First-principles data

monoclinic BaTe2O5 in P21/c, monoclinic by r2SCAN => mean atomic volume 18 A^3/atom
monoclinic H2B2P2O7 in C2, monoclinic by r2SCAN => mean atomic volume 11 A^3/atom
cubic Ir4La3Ge4 in I-43m, cubic by r2SCAN => mean atomic volume 21 A^3/atom
tetragonal AgHf2 in I4/mmm, tetragonal by r2SCAN => mean atomic volume 20 A^3/atom
hexagonal AuTi3B4 in P-6m2, hexagonal by r2SCAN => mean atomic volume 11 A^3/atom
TlTa2Se4 in Imm2 by r2SCAN => mean atomic volume 26 A^3/atom
monoclinic WNaO3F in P21, monoclinic by r²SCAN+rVV10 => mean atomic volume 13 A^3/atom
cubic PtZrSi in F-43m, cubic by r2SCAN => mean atomic volume 19 A^3/atom [experiment: PtZrSi (Pnma): volume = 16.17 Å³/atom (295 K, diffraction)]
rhombohedral Ta2NaKO6 in R3, rhombohedral by r2SCAN => mean atomic volume 12 A^3/atom
orthorhombic IrMnB4 in Pmm2, orthorhombic by r²SCAN+rVV10 => mean atomic volume 9 A^3/atom
monoclinic TlAuC4N4 in C2/m, monoclinic by r2SCAN => mean atomic volume 21 A^3/atom
orthorhombic Cu2SrO2 in Fmmm, orthorhombic by r2SCAN => mean atomic volume 13 A^3/atom
monoclinic NbTiLaO6 in Cc, monoclinic by r2SCAN => mean atomic volume 13 A^3/atom
tetragonal SnIn3Ba in I4mm, tetragonal by r2SCAN => mean atomic volume 31 A^3/atom
Cs2W2O7 in P21/c by r2SCAN => mean atomic volume 18 A^3/atom
triclinic Rh2Ru4Ta3B6 in P1, triclinic by PBE => mean atomic volume 11 A^3/atom
rhombohedral Li2Ca2C3O9 in R3, rhombohedral by r2SCAN => mean atomic volume 11 A^3/atom
α-hafnium nitride bromide by r²SCAN+D4 => mean atomic volume 21 A^3/atom [experiment: volume = 21.12 Å³/atom (diffraction)]
KCrSbO6 in P2/c by r2SCAN => mean atomic volume 16 A^3/atom
tetragonal AlNa2Ge in P4/nmm, tetragonal by r2SCAN => mean atomic volume 25 A^3/atom
hexagonal AuBaGe in P-6m2, hexagonal by r2SCAN => mean atomic volume 28 A^3/atom
tetragonal UO2Br2 (uranyl dibromide) in I4/mmm, tetragonal by r²SCAN+D4 => mean atomic volume 27 A^3/atom
triclinic TlKCsAsS3 in P1, triclinic by r²SCAN+rVV10 => mean atomic volume 30 A^3/atom
tetragonal Ga4ZnFeSc in P4/mmm, tetragonal by r2SCAN => mean atomic volume 16 A^3/atom
CdSnF4 in Pc by r²SCAN+rVV10 => mean atomic volume 14 A^3/atom
rhombohedral Bi2TlTe2 in R-3m, rhombohedral by r²SCAN+rVV10 => mean atomic volume 34 A^3/atom
cubic Rb2SiH6 in Fm-3m, cubic by r2SCAN => mean atomic volume 15 A^3/atom
monoclinic ThCBr in C2/m, monoclinic by r²SCAN+rVV10 => mean atomic volume 23 A^3/atom
hexagonal BeScSi in P-6m2, hexagonal by r2SCAN => mean atomic volume 15 A^3/atom
rhombohedral Bi2Sc3KTe2 in R-3m, rhombohedral by PBEsol => mean atomic volume 29 A^3/atom
orthorhombic RbCl3 in Pnnm, orthorhombic by r²SCAN+rVV10 => mean atomic volume 31 A^3/atom
SrCaO2 in R-3m by HSE06 => mean atomic volume 15 A^3/atom